Calculated properties

gamma′-Ni3Al (Pm-3m), -1.6% uniaxial strain along [111] / EAM (force field) / energy relative to the unstrained cell: 2.860 meV/atom / uniaxial stress, positive in tension: -5.209 GPa
Ti2FeIr2PdZnGa (I212121), +1.2% uniaxial strain along [100] / DFT (r2SCAN) / density of states within about 0.4 eV of the Fermi level: 0.390 states/eV per atom / spin polarisation near the Fermi level: 2.43 % / largest spin moment on one atom: 1.350 μB / energy relative to the unstrained cell: 1.254 meV/atom / uniaxial stress, positive in tension: 1.978 GPa
LiK2Rb3As2 (R-3m), on the lattice of Rb3K2LiSb2 / PET-OMat-S+D3(BJ) (machine-learned potential) / shear modulus (Hill average): 5.46 GPa / Young's modulus (Hill average): 13.32 GPa / elastic constant C11: 18.11 GPa / elastic constant C12: 6.03 GPa / elastic constant C13: 1.05 GPa / elastic constant C33: 19.13 GPa
Sn2Cu2Y (P4/nmm), +1% biaxial strain in the (001) plane / HSE12s / volume: 21 Å³ per atom
Pt4Mg2B (Cmmm) / PET-OMAD-S (machine-learned potential) / lowest optical phonon at the zone centre (negative if imaginary): -33.06 cm⁻¹
RbFeO6I (P312), at 10 GPa / AM05+U / net magnetic moment: 0.4 μB per atom
TiSnSSe3 (Pm) / r2SCAN+rVV10 / density: 5.054 g/cm³ / mean distance to the nearest neighbour: 2.554 Å / lattice constant a: 6.054 Å / lattice constant b: 3.637 Å / lattice constant c: 6.499 Å / β of the conventional cell: 90.94 °
Sc3AuIn2 (P4/mmm) / DFT (r2SCAN) / volume: 21 Å³ per atom
RuLi4O4 (I4/m) / hybrid DFT (HSE06) / calculated band gap: 0.0 eV
PtCo3Mn4 (P4/mmm) / hybrid DFT (HSE06) / calculated band gap: 0.0 eV
BiIn2Se (Imma) / DFT (r2SCAN) / density of states within about 0.4 eV of the Fermi level: 0.401 states/eV per atom / shear modulus (Hill average): 19.10 GPa / Young's modulus (Hill average): 51.00 GPa / highest zone-centre vibration of the computed cell: 135.9 cm⁻¹ / Poisson's ratio (Hill average): 0.335 / longitudinal speed of sound in a polycrystal: 3.164 km/s
Ir5CrAs (P4/mmm) / DFT (r2SCAN) / net magnetic moment: 0.2 μB per atom
AlPtNiTi (F-43m) / DFT (r2SCAN) / density: 9.810 g/cm³ / mean distance to the nearest neighbour: 2.624 Å / lattice constant a: 6.060 Å / mean distance from the Ni site to its 12 nearest neighbours: 2.759 Å
Sn3V2S6Se4 (P3m1), +3% uniaxial strain along [11-20], other dimensions held / r2SCAN+D3(BJ) / mean distance to the nearest neighbour: 2.488 Å / shortest distance from Se to its first shell of neighbours: 2.538 Å / longest distance from Se to its first shell of neighbours: 2.692 Å
SnCaN2 (P4/nmm), on the lattice of CaZrN2 / hybrid DFT (HSE06) / mean distance to the nearest neighbour: 2.111 Å / mean distance from the Sn site to its 5 nearest neighbours: 2.132 Å
Al2CuAgS4 (I-42m) / SOGGA / hole mass (harmonic mean over directions): 0.530 m_e
Al6Ni5 (Immm), +1% biaxial strain in the (001) plane / DFT (r2SCAN) / longest distance from Ni to its first shell of neighbours: 2.910 Å / strain normal to the (001) plane: -0.619 %
InCoSc3 (P6_3/mmc), -0.8% uniaxial strain along [1-100] / DFT (PBEsol) / density of states within about 0.2 eV of the Fermi level: 0.946 states/eV per atom / energy relative to the unstrained cell: 0.391 meV/atom / uniaxial stress, positive in tension: -0.684 GPa
B4As3P (P-43m) / GFN1-xTB (tight binding) / Poisson's ratio (Hill average): 0.175 / Vickers hardness (empirical estimate): 19.60 GPa / longitudinal speed of sound in a polycrystal: 8.246 km/s / transverse speed of sound in a polycrystal: 5.176 km/s / elastic Debye temperature: 725.2 K
HfRb4S4 (I-42m), at 2 GPa / DFT (PBEsol) / volume: 35 Å³ per atom
CrInO2 (C2/m), -1.5% biaxial strain in the (010) plane / DFT (r2SCAN) / lattice constant a: 5.073 Å / lattice constant b: 3.029 Å / lattice constant c: 6.654 Å / density: 6.670 g/cm³ / mean distance to the nearest neighbour: 2.042 Å / shortest distance from In to its first shell of neighbours: 2.216 Å
Ga2Cu3Pt2 (R3m), +3% uniaxial strain along [0001], other dimensions held / r2SCAN-L / density of states within about 0.2 eV of the Fermi level: 0.413 states/eV per atom
SnHgZn2S4 (I-42m), -3% biaxial strain in the (001) plane / hybrid DFT (HSE06) / volume: 24 Å³ per atom
ScCoC2 (P4/nmm) / hybrid DFT (HSE06) / density of states within about 0.2 eV of the Fermi level: 0.083 states/eV per atom
Ru4RhNi (P3m1) / r2SCAN+rVV10 / density of states within about 0.2 eV of the Fermi level: 0.969 states/eV per atom
InGaSTe (Ima2), at 4.5 GPa / hybrid DFT (HSE06) / lattice constant a: 6.631 Å / density: 5.933 g/cm³ / mean distance to the nearest neighbour: 2.721 Å
Ca2In (Cmcm), at 4.5 GPa / PBEsol+D3(BJ) / calculated band gap: 0.0 eV
Mg2NiGaO6 (R3) / vdW-DF2 / net magnetic moment: 0.1 μB per atom
Mg4Sb2N (I4/mmm) / DFT (PBEsol) / lowest optical phonon at the zone centre (negative if imaginary): 74.25 cm⁻¹
C8H8BrNSe2 (P2_1) / DD-RSH-CAM / calculated smallest direct gap: 3.329 eV
CdRhIrTi (F-43m) / PET-MAD-S 1.6 (machine-learned potential) / shear modulus (Hill average): 64.21 GPa / Young's modulus (Hill average): 174.0 GPa / elastic constant C11: 302.1 GPa / elastic constant C12: 124.3 GPa / elastic constant C13: 173.6 GPa / elastic constant C33: 254.5 GPa
CaTi2O4-type Al2MgO4, +3.6% biaxial strain in the (001) plane / rigid-ion Morse (force field) / volume: 9 Å³ per atom [measured: unstrained Al2MgO4 (Fd-3m): volume = 9.87 Å³/atom (diffraction)]